DFT results

Calculations on MgAg₂GeS₄ [I-4, No. 82] with DFT-r2SCAN yield an ε(0) of 8.2.

Calculations on CaHgBr₂ [R-3m, No. 166] with DFT-PBEsol yield an elastic modulus C13 of 3.66 GPa, an elastic modulus C33 of 9.01 GPa, an elastic modulus C44 of 2.15 GPa, a Hill-averaged Poisson ratio of 0.269, a polycrystalline longitudinal sound velocity of 1.731 km/s and a polycrystalline shear wave velocity of 0.973 km/s.

With r2SCAN-L, we obtain for SrCa₂PbSe₄ [P2/m, No. 10] a formation energy from the elements of -1.83 eV/atom.

With DFT-PBEsol, we obtain for K₂Mg₃PbP₄ [C222, No. 21] a lowest Γ-point phonon frequency excluding acoustic modes (imaginary reported as negative) of 50.28 1/cm.

Calculations on ZrNb₂CN₂ [Imm2, No. 44] with DFT (LDA) yield an average DOS within approximately ±0.2 eV of the Fermi level of 0.331 states/eV per atom.

With DFT-r2SCAN, we obtain for MgBeSe₂ [Cm, No. 8] (remark: without LO-TO splitting) an ω_max(Γ) of 502 1/cm.

With mBEEF, we obtain for SrZnCdF₆ [P312, No. 149] (+2% equibiaxial strain in (0001)) a mean atomic volume of 15.8 Å^3/atom.

Calculations on TaNbAs₂O₁₀ [Amm2, No. 38] (with the lattice vectors of TaNbV₂O₁₀) with DFT-PBEsol yield a lowest Γ-point phonon frequency excluding acoustic modes (imaginary reported as negative) of 78.38 1/cm, an average electronic part of the relative permittivity of 3.874 and a directionally averaged long-wavelength refractive index of 1.968.

With DFT-r2SCAN, we obtain for CePdBi [P6₃/mmc, No. 194] a magnetization M of 0.34 Bohr magnetons per atom.

Calculations on Mg6ZnO7 [I4/mmm] with rigid-ion Morse (force field) yield a bulk modulus K of 171 GPa.

With BEEF-vdW, we obtain for Mg2LaZnP3 [P63/mmc] an elastic modulus C13 of 30.40 GPa, an elastic modulus C33 of 114.5 GPa, an elastic modulus C44 of 24.67 GPa, a Hill-averaged Poisson ratio of 0.263, a polycrystalline longitudinal sound velocity of 5.567 km/s and a polycrystalline shear wave velocity of 3.156 km/s.

In experiments on unstrained LiZnPO4 (Cc), the volume is 11.97 Å³/atom (diffraction). With optB88-vdW+U, we obtain for LiZnPO₄ [I-4, No. 82] (under uniaxial strain of -0.5% in the [100] direction) a mean atomic volume of 11.6 Å^3/atom.

With SevenNet-0 (machine-learned potential), we obtain for Ti₄MoCu₃ [P4mm, No. 99] a mean atomic volume of 15.0 Å^3/atom.

With MACE-MPA-0 (machine-learned potential), we obtain for Ta₄CN₃ [P2/m, No. 10] a formation energy from the elements of -0.96 eV/atom.

With PET-OMat-S+D3(BJ) (machine-learned potential), we obtain for Te₂Se [P6₃mc, No. 186] (under uniaxial strain of +3% in the [1-100] direction) an energy relative to the unstrained structure of 3.312 meV/atom and an axial stress under uniaxial loading (tensile positive) of 1.107 GPa.

Calculations on Ga₂B₂AsBi₃ [C2, No. 5] with DFT (LDA) yield an average DOS within approximately ±0.4 eV of the Fermi level of 0.062 states/eV per atom.

Calculations on Zn₄SnTe₅ [I4/mmm, No. 139] with DFT-r2SCAN (remark: without LO-TO splitting) yield an ω_max(Γ) of 140 1/cm.

With DFT-PBEsol, we obtain for Sr4TeSe3 [Pmmm] a mean atomic volume of 31.3 Å^3/atom.

With DFT-PBEsol, we obtain for Mg₂Rh₄GaSi [P4/mmm, No. 123] a mean atomic volume of 13.4 Å^3/atom.

With PBEsol+DMFT, we obtain for CuNiP [P4/nmm, No. 129] a computed band gap E_g of 0.00 eV.

With DFT (LDA), we obtain for SnPt₃S₈ [C2/m, No. 12] a computed minimum direct energy gap of 0.906 eV.

Calculations on Cd₃ZnTeS₃ [Pmm2, No. 25] with DFT-PBEsol yield a polycrystalline shear wave velocity of 1.934 km/s and a θ_D^el of 220.4 K.

With optPBE-vdW, we obtain for SrPb₅S₆ [C2/m, No. 12] (remark: doubtful) a direction-averaged hole mass m_h (harmonic mean) of 0.405 m0.

Calculations on WTaRh₆ [P-6m2, No. 187] with DFT-r2SCAN yield an average DOS within approximately ±0.2 eV of the Fermi level of 0.624 states/eV per atom.